According to HISS, A15 V3Ir (remark: without LO-TO splitting) has a top zone-centre optical mode of 337 cm⁻¹.

According to HSE06, YVIr2Al [I-4m2] has a V/N of 17.7 Å3/atom.

At the r2SCAN level, VSi4C5 [P3m1] shows a formation energy of -0.22 eV atom⁻¹.

According to HSE06, CsSrH2F [P4/mmm] (under 0.5 GPa pressure) has a theoretical VBM–CBM gap of 3.76 eV.

According to PET-MAD-S 1.6 (machine-learned potential), Mg4ZrAg [P4/mmm] has a formation energy of -0.07 eV atom⁻¹.

At the LAK level, RbCsI2Se6 [Pm] shows a theoretical VBM–CBM gap of 0.46 eV.

According to MS0, ordered PbS0.8Se0.2 [C2/m] (remark: doubtful: it includes the strain energy of another functional's geometry) has a formation energy of -0.49 eV atom⁻¹.

Experiment gives unstrained CdP2 (P43212) a highest zone-centre phonon of 465.7 cm⁻¹ (single crystal, infrared reflectance). At the r2SCAN level, orthorhombic cadmium diphosphide (uniaxially strained by -0.5% along [010]) (remark: without LO-TO splitting) shows a top zone-centre optical mode of 464 cm⁻¹.

At the HSE06 level, TlCdRhCl6 [P312] ((10-10) in-plane biaxial strain of +1%, no out-of-plane cell relaxation) shows a theoretical VBM–CBM gap of 3.31 eV.

According to PET-OMAD-S (machine-learned potential), Bi4P2Se3S [Cm] has a θ_D from elastic constants of 179.4 K.

At the PBEsol level, CdZn3Se2Te2 [Pm] ((010)-plane biaxial strain: -1.2%) shows a ΔE vs. the undeformed cell of 2.319 meV atom⁻¹ and an avg. in-plane stress (+ = tension) of -1.171 GPa.

According to r2SCAN, corundum-type vanadium sesquioxide ((10-10)-plane biaxial strain: -2.4%) has a net spin moment of 0.80 μB per atom.

According to vdW-DF-cx+U, CuNb2O6 [P-1] (remark: not the ground state) has a net spin moment of 0.11 μB per atom.

As measured, Mg2SiO4 (olivine) at ambient pressure has a refractive index of 1.651 (at 589 nm, mean index). According to N12, Mg2SiO4 [Cmc21] (at 5 GPa) has a ⟨ε_∞⟩ of 3.104 and a mean long-wavelength refractive index of 1.762.

At the r2SCAN level, VNiGa2 [P4/mmm] shows a DOS near E_F (about ±0.2 eV) of 0.498 states/eV per atom, an avg. Fermi velocity v_F of 3.692 10⁵ m/s, a free-carrier plasma energy averaged over all directions of 4.206 eV, an in-plane Drude plasma frequency of 4.038 eV, a Drude plasma energy ħω_p along the c axis of 4.522 eV and a product of resistivity and electron mean free path, averaged over directions of 12.09 10⁻¹⁶ Ω m².

At the r2SCAN level, Ti2NbAl5 [Pmm2] shows a bulk resistivity at room temperature of 18.7 uOhm cm.

At the PBEsol level, Au3VS2Te2 [Cmm2] shows a theoretical direct band gap of 0.630 eV.

At the PBEsol level, MoCu2Ag [P4/mmm] (in the unit cell of MoPt2Ag) shows a DOS near E_F (about ±0.2 eV) of 0.637 states/eV per atom, an avg. Fermi velocity v_F of 4.243 10⁵ m/s, a free-carrier plasma energy averaged over all directions of 5.358 eV, an in-plane Drude plasma frequency of 6.040 eV, a product of resistivity and electron mean free path, averaged over directions of 10.16 10⁻¹⁶ Ω m² and a basal-plane resistivity scaling figure of merit (ρ_0λ) of 8.205 10⁻¹⁶ Ω m².

According to r2SCAN, La2Y3LiS8 [P1] has a formation energy of -2.34 eV atom⁻¹.

According to HISS+SOC, RuCu3 [P-6m2] has a V/N of 12.4 Å3/atom.

At the PBEsol level, Eu2O2S [P-3m1] shows a V/N of 17.0 Å3/atom.

At the PET-OMAD-S (machine-learned potential) level, WMoGeSi3 [Cm] shows a Hill shear modulus of 155.2 GPa, a Young's modulus (Voigt–Reuss–Hill average) of 370.2 GPa, a Hill-averaged Poisson ratio of 0.193, a polycrystalline longitudinal sound velocity of 6.800 km/s, a transverse sound velocity v_t of the polycrystalline aggregate of 4.194 km/s and a θ_D from elastic constants of 575.7 K.

According to OFR2, Be2CdSe3 [Cc] has an electron effective mass of 0.21 m₀.

According to r2SCAN, L1₂-ordered Pt3Ag (uniaxially strained by -1% along [110]) (remark: without LO-TO splitting) has a top zone-centre optical mode of 202 cm⁻¹.

At the SOGGA level, Ga3AsN2 [Cmc21] shows a GaN–GaAs mixing energy (P63mc endmembers as reference) of 149.1 meV atom⁻¹.

According to r2SCAN, NbWAl [I4mm] (in the unit cell of VWAl) has a bulk resistivity at room temperature of 32.9 uOhm cm.

According to HSE06, CaIn2Te4 [I4/m] has a theoretical direct band gap of 2.362 eV.

According to r2SCAN, Ti6Ru2CoNiCu2 [I4mm] has a formation energy of -0.40 eV atom⁻¹.

According to r2SCAN, Ti2NbSi2 [P4/mbm] (uniaxial strain ∥ [110]: +3%, transverse dimensions constant) has an avg. NN distance r_NN of 2.533 Å, a smallest first-neighbour distance of niobium of 2.664 Å and a distance from Nb to its farthest first-shell neighbor of 2.708 Å.

At the LDA level, Zr2TiS2Se4 [P3m1] shows a DOS near E_F (about ±0.2 eV) of 0.215 states/eV per atom.

At the r2SCAN level, ordered BeTe0.5Se0.5 [Cmmm] shows an average nearest-neighbor distance around Te (CN = 4) of 2.441 Å.

In experiments on Sc2MgS4 (Fd-3m), the band gap is 3.0 eV (powder, 300 K, optical). According to HSE06, Sc2MgS4 [R3m] has a theoretical VBM–CBM gap of 1.82 eV.